Simulation summary

Formula  Space group  System  Theory  Result  measured
Be2Li6O5  P-1  -  DFT (r2SCAN)  elastic shear modulus 53 GPa; tensile modulus 131 GPa  -
RaBa3O4  Pm-3m  -  DFT (r2SCAN)  elastic shear modulus 36 GPa; tensile modulus 92 GPa  -
SnCd2O4  Pbam  -  DFT (r2SCAN)  calculated band gap 1.13 eV  -
Sn8Ir3Ru  Pm-3m  -  DFT (r2SCAN)  volume 21.4 Å³/atom  -
Mg6HgIn  P-6m2  interstitial H  DFT (r2SCAN)  H–host binding energy for a single guest atom -0.11 eV; V(host + one H atom) − V(host) -0.8 Å³; total magnetic moment of the cell with one extra H atom relative to the pristine cell 0.00 Bohr magnetons  -
ZrPbCa2O6  R-3  neutral V_{O} defect, in the oxygen-rich limit  DFT (r2SCAN)  defect formation energy 2.58 eV  -
SnGaZnAs3  Imm2  -  r2SCAN+rVV10  elastic shear modulus 38 GPa; tensile modulus 95 GPa  -
Rh2SnAs  Pmn21  (101) surface  r2SCAN+rVV10  E_surf 1.57 J/m²  -
Cs16Li16Co7O32P  P1  -  r2SCAN+U  bulk modulus 41 GPa  -
Hf2ScN2  Immm  -  DFT (r2SCAN)  net spin moment 0.00 μB per atom  -
Ba3Ge2H2O6  R-3m  -  r2SCAN+rVV10  calculated band gap 4.62 eV  -
Ca2Rb3Br7  I4/mmm  -  hybrid DFT (HSE06)  calculated band gap 5.33 eV  -
CdTi2N  P63/mmc  -  DFT (r2SCAN)  formation energy -1.11 eV atom⁻¹  -
Mg34SiTe36  Pm  Ag_{i} defect  r2SCAN+rVV10  Ag–host binding energy for a single guest atom 0.15 eV; V(host + one Ag atom) − V(host) 24.7 Å³; total magnetic moment of the cell with one extra Ag atom relative to the pristine cell 1 Bohr magnetons  -
AlPd4Ca (118)  I4/mmm  -  DFT (r2SCAN)  E_surf 1.33 J/m²  -
GaZrSc3Si2Te  Cmcm  -  r2SCAN+rVV10  decomposition energy (negative if stable) 42 meV per atom; energy of cohesion 5.18 eV atom⁻¹; N(EF) 0.51 per eV per atom  -
double perovskite DyBa2SbO6  -  -  DFT (r2SCAN)  formation energy -2.96 eV atom⁻¹  -
Ti8P9 (10-11)  P63/mmc  -  DFT (r2SCAN)  work function φ 4.47 eV  -
Mg2Ge3O8  R-3m  -  hybrid DFT (HSE06)  formation energy -2.06 eV atom⁻¹  -
calcite CaCO3  R-3c  -  hybrid DFT (HSE06)  volume 12.4 Å³/atom  volume 12.29 Å³/atom (298 K, diffraction)
Sc4C2SCl  R-3m  -  DFT (r2SCAN)  crystal density 3.62 g/cm³; decomposition energy (negative if stable) -17 meV per atom; energy of cohesion 5.94 eV atom⁻¹; N(EF) 0.25 per eV per atom  -
Ca2GeO4  Pbca  -  hybrid DFT (HSE06)  calculated min. direct gap 5.23 eV; calculated Eg (with SOC) 5.23 eV  -
Pt2Ti4B9  P3m1  -  DFT-PBEsol  formation energy -0.89 eV atom⁻¹  -
TiGe4Te5  Cm  -  r2SCAN+D4  crystal density 5.91 g/cm³; decomposition energy (negative if stable) 157 meV per atom  -
Ca4La2Ga5Hf2Si4BO28  C2  -  hybrid DFT (HSE06)  crystal density 4.97 g/cm³; decomposition energy (negative if stable) 33 meV per atom  -
Ta2VO15As3 (10-1)  Cc  -  HSE06, as a correction to r2SCAN+rVV10  IP_HSE06 9.95 eV  -
TiZrGeSi3  C2  -  DFT-PBEsol  volume 15.5 Å³/atom  -
Ba5LaTh25P32  P2/m  -  DFT (r2SCAN)  bulk modulus 90 GPa  -
ordered In0.2Al0.8N  I-4  -  hybrid DFT (HSE06)  net spin moment 0.00 μB per atom  -
In2SrS4  Fddd  Cd_{In} defect  the study of a defect (r2SCAN+rVV10, against HSE06's band edges, with one trapped carrier's self-interaction removed)  formation energy of the defect with the Fermi level at mid-gap, under growth conditions that favour it 0.47 eV  -
Hf2Ba3K2O5ClF5 (001)  P4/nmm  -  HSE06, as a correction to r2SCAN+rVV10  IP_HSE06 8.04 eV; depth of the HSE06 conduction band minimum below the vacuum level 3.34 eV  -
Al2Ac (001)  Imma  -  DFT (r2SCAN)  E_surf 0.97 J/m²  -